Simulation summary

When a neutral aluminum vacancy (site 2 of 2) in rhombohedral PbAl2SnO6 in R3, no. 146 (40-atom cell, from the pure elements) is calculated with r2SCAN meta-GGA, the E_f is 7.84 eV.
Experiment gives SiO2 (phase not stated) a band gap of 9.0 eV (indirect). When orthorhombic SiO2 in Fddd, no. 70 is calculated with HSE06@PBE, the computed maximum bandgap in the neighbourhood of the Fermi energy is 7.530 eV and the computed HOMO-LUMO energy gap ΔE_HL is 7.530 eV.
We ran PET-OMat-S (machine-learned potential) on BeSnAs2 in R3m and found that its V/N is 23.0 Å³ per atom.
When Cu3Au-type MnPt3(111) (20.1 Å film) is calculated with MACE-MPA-0 (machine-learned potential), the surface energy σ is 1.69 J/m^2.
When Cu substituting for Ni in Na2NiO2 in C2/m (1 in 7) is calculated with PBE0, the computed maximum bandgap in the neighbourhood of the Fermi energy is 3.850 eV, the computed HOMO-LUMO energy gap ΔE_HL is 3.850 eV, the total magnetic moment per cell is 1 Bohr magnetons and the largest local magnetic moment (spin contribution) is 0.686 Bohr magnetons.
When an indium-for-mercury substitution in trigonal Cd2HgS2Se in P3m1, no. 156 (1 in 4) is calculated with DFT (PBE), the computed HOMO-LUMO energy gap ΔE_HL is 0.000 eV.
When a 2D sheet of monoclinic ordered W0.5Mo0.5Te2 in Pm, no. 6 (1 layer) is calculated with optB88-vdW, the work function is 4.49 eV.
When a neutral vanadium vacancy (site 3 of 3) in trigonal TaVN2 in P3, no. 143 (36-atom cell) is calculated with TPSS, the density of states within about 0.4 eV of the Fermi energy is 0.259 states/eV per atom.
Experiment gives unstrained GeS2 (amorphous) an optical gap of 3.07 eV. When orthorhombic GeS2 in Ibam, no. 72 (under -2.4% of biaxial strain in the (001) plane) is calculated with PBE0, the computed maximum bandgap in the neighbourhood of the Fermi energy is 3.301 eV and the computed HOMO-LUMO energy gap ΔE_HL is 3.301 eV.
When WMoN2 in P3m1 is calculated with DFT-LDA, the density of states within about 0.4 eV of the Fermi energy is 0.414 states/eV per atom.
When a slab cut parallel to the (110) plane of LiAg2Cd (about 9 Å thick) is calculated with DFT (PBEsol), the density of states within about 0.2 eV of the Fermi energy is 0.388 states/eV per atom.
Experimentally, Nb3Au (Pm-3n) has a volume of 17.56 Å³/atom (diffraction). We ran MACE-MPA-0 (machine-learned potential) on Nb3Au in Fm-3m and found that its V/N is 18.1 Å³ per atom.
When rhombohedral GaAlNAs in R3m, no. 160 is calculated with MACE-MPA-0 (machine-learned potential), the V/N is 16.8 Å³ per atom.
We ran TPSS on neutral silicon on the germanium site (site 4 of 5) in rhombohedral ordered Sn0.125Ge0.625Si0.25 in R3m, no. 160 (32-atom cell) and found that its density of states within about 0.4 eV of the Fermi energy is 0.077 states/eV per atom.
When monoclinic Ba2MgInSiGe in Cm, no. 8 is calculated with PET-MAD-S 1.6 (machine-learned potential), the Voigt–Reuss–Hill shear modulus is 28.63 GPa, the polycrystalline Young's modulus (Hill) is 68.96 GPa, the max. Γ phonon freq. (computed cell) is 343.3 cm⁻¹ and the mixing enthalpy with respect to Pmm2 Ba2MgInGe2 and Pmm2 Ba2MgInSi2 is -0.052 meV/atom.
We ran PET-MAD-S 1.6+D3(BJ) (machine-learned potential) on Sn4S7Se in Pm and found that its V/N is 23.3 Å³ per atom.
In experiments on InTe (I4/mcm), the formation enthalpy is -17.2 kcal/mol (298 K). When InTe in R3m is calculated with r²SCAN+D3(BJ) (remark: doubtful: it includes the strain energy of another functional's geometry), the formation energy from the elements is -0.44 eV atom⁻¹.
When trigonal VMoN2(10-10) in P-3m1, no. 164 (4.8 Å film) is calculated with DFT (PBE), the density of states within about 0.2 eV of the Fermi energy is 0.532 states/eV per atom.
We ran RPBE on rhombohedral InAlAsBi(11-20) in R3m, no. 160 (6.7 Å film) and found that its computed smallest valence-to-conduction band gap at the same k-point is 0.494 eV.
When trigonal ordered Si0.5Ge0.5(11-20) in P3m1, no. 156 (6.0 Å film, hydrogen-capped) is calculated with DFT-LDA, the ionisation energy is 4.86 eV.
When monoclinic Ti5Nb(010) in Cm, no. 8 (4.3 Å film) is calculated with optB88-vdW, the work function is 3.58 eV.
Measurements on GaSb (F-43m) find an ionisation energy of 4.76 eV. We ran HSE06 hybrid DFT on wurtzite GaSb(10-10) (15.2 Å film) and found that its ionisation energy is 4.82 eV.
We ran r2SCAN meta-GGA on tetragonal Y7ScIn4N12 in I4/mmm, no. 139 and found that its electron effective mass is 0.12 mₑ.
When a neutral niobium vacancy in high-temperature tetragonal NbPO5 (28-atom cell) is calculated with HSEsol, the computed maximum bandgap in the neighbourhood of the Fermi energy is 1.998 eV, the computed HOMO-LUMO energy gap ΔE_HL is 0.359 eV, the total magnetic moment per cell is 5 Bohr magnetons and the largest local magnetic moment (spin contribution) is 1.495 Bohr magnetons.